DFT results

Experiment gives unstrained HfO2 (phase not stated) a smallest direct gap of 5.9 eV.
Task: estimate the DFT-PBE result for t-hafnium(IV) oxide (under uniaxial strain of +1% in the [001] direction, other dimensions fixed).
Answer: theoretical lowest direct band-gap energy E_dir 4.758 eV

Q: What does GLLB-SC give for Cd4SSe2Te (P3m1) (ε_biax = +1% in the (0001) plane)?
A: The theoretical lowest direct band-gap energy E_dir is 0.680 eV.

Q: What does GW (G0W0@PBE) give for tetragonal lead(II) titanate (P4mm) (ε_biax = -1.6% in the (001) plane)?
A: The theoretical lowest direct band-gap energy E_dir is 4.274 eV.

Task: estimate the DFT-HSE06 result for Mo2SeTe3 (P3m1).
Answer: theoretical lowest direct band-gap energy E_dir 1.210 eV

Task: estimate the HSE06@PBE result for AlGa2InS6 (R3).
Answer: theoretical lowest direct band-gap energy E_dir 2.118 eV

Task: estimate the HSE06@PBE result for MoWO4 (P-6m2).
Answer: theoretical lowest direct band-gap energy E_dir 2.066 eV

Task: estimate the HSEsol result for HfTiO4 (hafnium titanate) (P-4m2) (in the HfZrO4 lattice).
Answer: theoretical lowest direct band-gap energy E_dir 3.700 eV

When unstrained LaNbO4 (monoclinic fergusonite, C2/c) is measured, the band gap is 4.35 eV (powder, UV-vis diffuse reflectance).
Task: estimate the HSE06@PBE result for fergusonite LaNbO4 (C2/c) (-1.5% biaxial strain in the (001) plane).
Answer: theoretical lowest direct band-gap energy E_dir 5.700 eV

Experiment gives Li3Sb (Fm-3m) a smallest direct gap of 3.1 eV (film, optical).
Q: What does LDA (VWN) give for alpha-trilithium antimonide?
A: The theoretical lowest direct band-gap energy E_dir is 1.846 eV.

Task: estimate the DFT-HSE06 result for SnSi3O8 (Immm) (-1.5% biaxial strain in the (010) plane).
Answer: theoretical lowest direct band-gap energy E_dir 5.939 eV

Task: estimate the HSEsol result for TiZrSr2O6 (P4/mmm).
Answer: theoretical lowest direct band-gap energy E_dir 3.567 eV

Q: What does DFT-r2SCAN give for WCa2TeO8 (I-4) (ε_biax = -3% in the (100) plane)?
A: The theoretical lowest direct band-gap energy E_dir is 3.607 eV.

Q: What does DFT-HSE06 give for SnSi4Ge5 (Cm) (uniaxial [001] strain of +1.6%)?
A: The theoretical lowest direct band-gap energy E_dir is 1.183 eV.

Task: estimate the DFT-HSE06 result for Si5GeN8 (Pm).
Answer: theoretical lowest direct band-gap energy E_dir 5.649 eV

Task: estimate the PBE0@PBE result for Bi2TeSe (P3m1) (uniaxial [1-100] strain of -1.5%) (remark: doubtful: the step to a band edge, which was taken from another method's bands, may not hold here).
Answer: theoretical lowest direct band-gap energy E_dir 0.872 eV

When CsBr (Pm-3m) is measured, the band gap is 7.3 eV.
Task: estimate the DFT (LDA) result for CsBr (caesium bromide) (F-43m).
Answer: theoretical lowest direct band-gap energy E_dir 4.034 eV